Computed values

Task: estimate the DFT-r2SCAN result for PbSn₃As₄ [Cmmm].
Answer: net magnetic moment μ 0.00 μB/atom

Q: What does DFT-r2SCAN give for the (001) surface of MnCu3 [P4/mmm]?
A: The surface energy is 1.89 J m⁻².

Task: estimate the B3LYP result for GeO2 [C2/m].
Answer: static dielectric constant 8.4
In experiments on GeO2 (P42/mnm), the static permittivity is 14.5 (single crystal, in the basal plane, infrared reflectance).

Task: estimate the r2SCAN+rVV10 result for Sn₃AsTe₂ [P3̄m1].
Answer: volume per atom 28.6 Å³ per atom

Task: estimate the the bands' velocities (r2SCAN, with PBEsol's spin-orbit correction) result for TiW₇ [Im3̄m].
Answer: unscreened plasma frequency ω_p from the r²SCAN functional 5.26 eV

Q: What does DFT-r2SCAN give for ScRh₂In [P4/mmm]?
A: The shear modulus G is 72 GPa and the Young's modulus of elasticity is 189 GPa.

Task: estimate the r2SCAN's bands with HSE06's correction to the gap (with spin-orbit coupling) result for ZnRh₂Se₄ [Fd3̄m] (temperature: 600, carriers: electrons, doping: 19).
Answer: bandgap calculated with spin–orbit coupling (SOC) 1.28 eV

Q: What does DFT (LDA) give for RbAuZn [P3̄m1]?
A: The shear modulus G is 10 GPa and the Young's modulus of elasticity is 26 GPa.

Task: estimate the DFT-PBEsol result for Hf₂ZnSi₂As₂ [P4̄m2].
Answer: shear modulus G 71 GPa and Young's modulus of elasticity 178 GPa

Task: estimate the r2SCAN+rVV10 result for Cs₄Zn₂SnGeTe₈ [F222].
Answer: phonon thermal conductivity κ_ph in the direction where it is highest, from the Boltzmann equation with r2SCAN at 300 K 0.71 W/(m K)

Q: What does revTPSS give for Ho₃Mn₂Cu₇ [R3̄m]?
A: The volume per atom is 15.3 Å³ per atom.

Task: estimate the DFT-r2SCAN result for Sc₃GaO₆ [R3̄].
Answer: D_calc 4.39 g/cm3, decomposition energy (negative if stable) 11 meV/atom and cohesive energy per atom 6.60 eV per atom